Computed values

We ran DFT (PBEsol) on Na<sub>2</sub>ZnSiSe<sub>4</sub> (No. 82) (external pressure of 2 GPa) and found that its mean electron effective mass is 0.20 m_e. We ran BEEF-vdW on Li4Sr4As3P (Pm) (at 1 GPa) and found that its theoretical smallest direct gap is 1.218 eV. When LuScB<sub>2</sub>O<sub>6</sub> (No. 148) is calculated with DFT (PBEsol), the volume is 11 Å³/atom. When Cd3SbI3 (Pm-3m) is calculated with DFT (PBEsol), the bulk modulus is 41 GPa. We ran rev-vdW-DF2 on GaAs<sub>5</sub>Se<sub>6</sub>Te<sub>3</sub> (No. 156) (+3% (0001) biaxial strain, out-of-plane dimension fixed) and found that its energy relative to the unstrained cell is 15.70 meV/atom and its mean in-plane stress, positive in tension is 3.266 GPa. We ran HSE06+D3(BJ) on Mo4Se6TeS (P1) and found that its density of states within about 0.4 eV of the Fermi level is 0.145 states/eV per atom. We ran DFT (r2SCAN) on Na<sub>5</sub>NpO<sub>6</sub> (No. 12) ((100)-plane biaxial strain: +0.75%) (remark: without LO-TO splitting) and found that its highest zone-center phonon frequency is 682 cm-1. When C<sub>6</sub>H<sub>4</sub>BrNO<sub>2</sub> (No. 2) (external pressure of 1.5 GPa) is calculated with rVV10, the volume is 10 Å³/atom. As measured, C6H4BrNO2 (P-1) at ambient pressure has a volume of 11.70 Å³/atom (100 K, diffraction). We ran MACE-MPA-0 (machine-learned potential) on In<sub>3</sub>Y<sub>3</sub>RhCuZn (No. 190) and found that its volume is 22 Å³/atom. When Au<sub>2</sub>Ag<sub>3</sub> (No. 10) is calculated with DFT (r2SCAN), the density is 13.70 g/cm³, the mean distance to the nearest neighbour is 2.888 Å, the lattice constant a is 7.109 Å, the lattice constant b is 2.915 Å, the lattice constant c is 8.735 Å and the β of the conventional cell is 106.0 °. When RuCo<sub>2</sub>IrRh<sub>2</sub>Al<sub>6</sub> (No. 25) (Pmm2 site ordering, fraction of unlike pairs = 50%) is calculated with MACE-MPA-0 (machine-learned potential), the volume is 13 Å³/atom. We ran DFT (r2SCAN) on Cr<sub>6</sub>SnSi (No. 143) and found that its volume is 12 Å³/atom. We ran DFT (r2SCAN) on Ca<sub>4</sub>ZnSe<sub>5</sub> (No. 166) and found that its mean electron effective mass is 0.55 m_e. We ran rev-vdW-DF2 on Ga<sub>4</sub>Al<sub>4</sub>TeSe<sub>7</sub> (No. 156) ((0001)-plane biaxial strain: +0.75%) and found that its hole mass (harmonic mean over directions) is 0.285 m_e, its energy relative to the unstrained cell is 0.868 meV/atom and its mean in-plane stress, positive in tension is 0.769 GPa. When SiO2 (P6222) (+2.4% uniaxial strain along [0001]) is calculated with hybrid DFT (HSE06), the theoretical band gap is 7.4 eV. In experiments on unstrained SiO2 (phase not stated), the band gap is 9.0 eV (300 K). We ran MACE-MPA-0 (machine-learned potential) on ScMnRuGe<sub>2</sub> (No. 119) and found that its bulk modulus is 124 GPa. When CsCrSe2 (R-3m) is calculated with DFT (PBEsol) (remark: without LO-TO splitting), the highest zone-center phonon frequency is 250 cm-1. When Pd<sub>3</sub>Nb<sub>2</sub>S<sub>8</sub> (No. 164) is calculated with SCAN+rVV10, the volume is 24 Å³/atom. We ran DFT (r2SCAN) on ZrRuCoGa (No. 111) (remark: doubtful) and found that its density of states within about 0.4 eV of the Fermi level is 0.332 states/eV per atom, its spin polarisation near the Fermi level is 3.42 % and its largest spin moment on one atom is 0.973 μB. We ran DFT (PBEsol) on AlTi2BiO6 (I4mm) and found that its net magnetic moment is 0.1 μB/atom. We ran hybrid DFT (HSE06) on CsRb2Ag3As2 (R-3m) (-1.5% biaxial strain in the (0001) plane) and found that its strain normal to the (0001) plane is 1.244 %. We ran DFT (PBEsol) on PbReF<sub>6</sub> (No. 148) and found that its theoretical band gap is 1.4 eV. When Si<sub>2</sub>H<sub>2</sub>Cl<sub>4</sub> (No. 14) is calculated with DFT-LDA, the formation energy is -0.9 eV/atom. When Ba2RuHgN (#123) is calculated with hybrid DFT (HSE06), the bulk modulus is 60 GPa. When C<sub>32</sub>H<sub>30</sub>O<sub>8</sub>S<sub>2</sub> (No. 2) (external pressure of 0.5 GPa) is calculated with HSE06+D3(BJ) (remark: doubtful: the cell isn't fully relaxed), the mean electron effective mass is 3.83 m_e. When FeCoB<sub>2</sub> (No. 38) ((100)-plane biaxial strain: +1%) is calculated with DFT-LDA, the density of states within about 0.2 eV of the Fermi level is 0.663 states/eV per atom, the mean Fermi velocity is 2.078 10⁵ m/s, the spin polarisation near the Fermi level is -37.35 % and the largest spin moment on one atom is 1.088 μB. When V<sub>3</sub>Nb<sub>3</sub>Ge<sub>2</sub>Si (No. 189) is calculated with PBEsol+DMFT, the largest lasting moment of a d shell in the paramagnet is 0.601 μB, the largest instantaneous moment of a d shell is 1.948 μB and the mass enhancement of the quasiparticles is 1.455. When Cd<sub>2</sub>Al<sub>2</sub>Se<sub>3</sub>Te<sub>2</sub> (No. 164) ((0001)-plane biaxial strain: +3%) is calculated with r2SCAN0, the theoretical band gap is 2.8 eV. We ran DFT (PBEsol) on Ba<sub>2</sub>TlSbO<sub>6</sub> (No. 225) ((001)-plane biaxial strain: -3%) and found that its volume is 14 Å³/atom. We ran SevenNet-l3i5 (machine-learned potential) on Co<sub>2</sub>N (No. 58) and found that its bulk modulus is 269 GPa. When RbKHgSb (No. 187) is calculated with SevenNet-l3i5 (machine-learned potential), the formation energy is -0.4 eV/atom. We ran DFT (r2SCAN) on TiAlTa2O8 (P2) (remark: doubtful: it includes the strain energy of another functional's geometry) and found that its formation energy is -3.2 eV/atom.